crystal  space group  theory  magnetization M [μ_B/atom]  expt.
tetragonal TaNiPt14  P4/mmm  r2SCAN  0.00  -
tetragonal BaMnCoP2  I-4m2  r2SCAN  0.39  -
CrFeCoGe  Imm2  r2SCAN  0.00  CrFeCoGe (F-43m): saturation moment per atom 0.75 μB (polycrystal, 5 K, M(H) in a PPMS)
cubic K2CdVCl6  Fm-3m  r2SCAN+U+rVV10  0.00  -
monoclinic Ag3PtCl2F6  C2/m  r2SCAN  0.04  -
hexagonal Ba3Ga2  P63/m  r2SCAN  0.00  -
tetragonal Fe2Sb  P4/nmm  r2SCAN  0.00  -
rhombohedral Ta4NbSe10  R3m  r2SCAN+rVV10  0.27  -
Sr6Pt(CN2)2N3  P21212  r2SCAN  0.00  -
Co2Ni8Ge  C2/m  r2SCAN  0.75  -
orthorhombic AgNiAuO4  Imma  r2SCAN+U  0.24  -
FeRhAs4  P2/m  r2SCAN  0.00  -
monoclinic CsPuSnSe3  P21/m  r2SCAN+rVV10  0.83  -
rhombohedral YMg3Ni7Rh  R3m  r2SCAN  0.19  -
monoclinic Sr3Ce2NpN6  C2/m  r2SCAN  0.25  -
tetragonal La2MnPt3Sb4  P-4m2  r2SCAN  0.00  -
tetragonal Ti5VAu2  P-4m2  r2SCAN  0.00  -
tetragonal EuWO4  I41/a  r2SCAN  1.17  -
monoclinic RbMnPaSe4  P21/m  r2SCAN+rVV10  0.00  -
cubic Ni6GaGe  Fm-3m  r2SCAN  0.16  -
monoclinic BaEuI4  C2/c  r2SCAN+rVV10  1.17  -
monoclinic Rb2Np2PuSe6  C2/m  r2SCAN+rVV10  0.00  -
FrAmBr6  R-3m  r2SCAN+rVV10  0.00  -
tetragonal WPd3Pt12  P4/mmm  r2SCAN  0.09  -